Computed values

CuPt-ordered GaP<sub>0.5</sub>As<sub>0.5</sub> (R3m, rhombohedral) | HSE06+D3(BJ) | calculated E<sub>gap</sub>: 1.91 eV; vs measured: GaP0.5As0.5 (alloy, F-43m): band gap 2.0 eV (300 K)
tin antimonide (SnSb) (P4/mmm, tetragonal), uniaxially strained by +1.5% along [110], zero transverse strain | PBEsol (remark: doubtful) | average electron speed at the Fermi level: 11.31 10⁵ m/s
CuHgSBr (Pmma) | PBE | distance from copper to the furthest atom in its first coordination sphere: 2.789 Å
Sc<sub>4</sub>YN<sub>5</sub> (I4/mmm, tetragonal) | PBE | formation energy: -1.90 eV atom⁻¹
PtPdAu<sub>6</sub> (P4/mmm, tetragonal), +1.2% isotropic strain within the (001) plane | MACE-MPA-0 (machine-learned potential) | volume per atom: 17.5 A^3/atom
CuNb<sub>2</sub>MoCo<sub>8</sub> (P-4m2, tetragonal) | MACE-MPA-0 (machine-learned potential) | volume per atom: 12.3 A^3/atom
W2S3Se (P21/m) | r²SCAN+D3(BJ) | formation energy: -0.89 eV atom⁻¹
Pt4Pd (C2/m) | PBEsol | cell parameter a: 9.170 Å | cell length b: 2.763 Å | unit cell dimension c: 6.766 Å | crystal density: 19.74 g/cm³ | mean nearest-neighbor separation: 2.744 Å | angle β between the conventional lattice vectors a and c: 119.5 °
ZrTe2, sheet, -0.5% uniaxial strain along a shortest lattice vector | MS2 | work function Φ: 4.99 eV
MgZnGe<sub>2</sub>O<sub>6</sub> (R3, rhombohedral) | PBE | calculated min. direct gap: 2.839 eV
Gd3CuGeS7 (P63) | PBE+U | cell parameter a: 10.01 Å | unit cell dimension c: 5.848 Å; vs measured: a = 9.95 Å (hexagonal)
HfTi<sub>2</sub>VSe<sub>8</sub> (P2, monoclinic) | rSCAN | DOS near E<sub>F</sub> (about ±0.4 eV): 0.355 states/eV per atom | spin polarization ratio near the Fermi energy: 69.92 % | maximum spin magnetic moment on a single atom: 1.497 μ_B